At the r2SCAN level, ordered Ga0.4Al0.6P in Cm (ε_[100] = -0.75%, uniaxial) shows a V/N of 20.3 Å3/atom.

According to DD-RSH-CAM, C10H15N3S8 in P1 has a theoretical bandgap energy of 3.96 eV.

At the r2SCAN level, Ba2ZnAl in Imm2 (-2.25% biaxial strain in the (100) plane) shows an average in-plane normal stress (+ tensile, − compressive) of -1.414 GPa.

According to rev-vdW-DF2, LuSe5 in Cmcm (ε_biax = +1.5% in the (010) plane) has a DOS near EF (about ±0.4 eV) of 0.560 states/eV per atom, an E_strained − E_unstrained of 3.559 meV per atom and an average in-plane normal stress (+ tensile, − compressive) of 1.230 GPa.

According to r²SCAN+D3(BJ)-ATM, Nb5Si3 in I4/mcm has a V/N of 16.0 Å3/atom. When it is measured, the volume is 15.91 Å³/atom (diffraction).

According to LDA, Fe2PtNi5 in Cmmm has a net magnetization of 1.14 μB/atom.

At the PBEsol level, Ag3BiO4 in Aem2 shows a V/N of 14.3 Å3/atom.

At the TM level, Fe2ZnSi in P4/mmm (ε_[001] = +4.5%, uniaxial) shows a DOS near EF (about ±0.2 eV) of 0.986 states/eV per atom, a mean magnitude of the group velocity on the Fermi surface of 2.630 10⁵ m/s, a spin polarisation of the electronic states near the Fermi level of -66.93 %, a max. atomic spin moment ms of 0.739 μ_B, an E_strained − E_unstrained of 10.20 meV per atom and a longitudinal stress in uniaxial tension (+) or compression (−) of 6.603 GPa.

According to PET-OMat-S (machine-learned potential), CoTiRhSe4 in Cm has an isotropic shear modulus μ (Hill approximation) of 33.85 GPa, a Hill Young's modulus EH of 86.00 GPa, a Poisson's ratio from the Hill-averaged bulk and shear moduli of 0.270, a longitudinal wave velocity of the polycrystalline aggregate of 3.945 km/s, a vt (polycrystal) of 2.213 km/s and a Debye characteristic temperature from elastic data of 279.6 K.

According to r²SCAN0, PbZn5S4Te2 in R3 has a theoretical Eg^dir of 3.949 eV and an optical transition energy (median) of 6.939 eV.

At the PBEsol+DMFT level, Co4FePtNi12 in P-1 shows a theoretical bandgap energy of 0.00 eV.

At the PET-OMat-S (machine-learned potential) level, CoAg6 in R-3m (remark: without LO-TO splitting) shows a maximum zone-center phonon frequency (no LO-TO splitting) of 159 1/cm.